With r2SCANh, we obtain for chalcopyrite copper iron sulfide (on the r2SCAN structure) a theoretical direct band gap of 1.47 eV. Experiment gives CuFeS2 (I-42d) a smallest direct gap of 0.76 eV (film, spectroscopic ellipsometry).
Calculations on EuK₂SiSe₅ (No. 14) with r2SCAN+D3 yield a net magnetic moment μ of 0.78 Bohr magnetons per atom.
With vdW-DF2, we obtain for rock-salt RbI (Fm-3m) a bulk modulus B0 of 12 GPa. Experiment gives it a bulk modulus of 10.5 GPa (rocksalt, 298 K, isothermal, from compiled compressibilities).
With revPBE, we obtain for rock-salt yttrium antimonide a heat of formation of -1.17 eV per atom. Measurements on it find a formation enthalpy of -53 kcal/mol (NaCl type).